Calculated properties

When ordered CaGe0.5Si0.5N2 in I-4, no. 82 is calculated with MACE-MPA-0+D3(BJ) (machine-learned potential), the average volume per atom is 12.5 Å³/atom. When CH2N4 in P1, no. 1 (at 4 GPa) is calculated with rVV10, the average volume per atom is 8.8 Å³/atom. We ran DFT (PBEsol) on ZnHgMgTe3 in Pmm2, no. 25 and found that its average volume per atom is 31.8 Å³/atom. We ran DFT (r2SCAN) on Lu2Ba2O5 in P4/mmm, no. 123 and found that its average volume per atom is 17.2 Å³/atom. When AlBN2 in R3m, no. 160 (at 3 GPa) is calculated with SevenNet-l3i5 (machine-learned potential), the average volume per atom is 8.2 Å³/atom. We ran r²SCAN-L on WMoBaK2O8 in R3m, no. 160 and found that its average volume per atom is 17.2 Å³/atom. We ran DFT (PBEsol) on CsCl-type RhMn (remark: not the ground state) and found that its average volume per atom is 13.3 Å³/atom. Experiment gives it a volume of 14.20 Å³/atom (diffraction). We ran DFT (r2SCAN) on Ti2Pt2SnSi in R3m and found that its average volume per atom is 18.3 Å³/atom.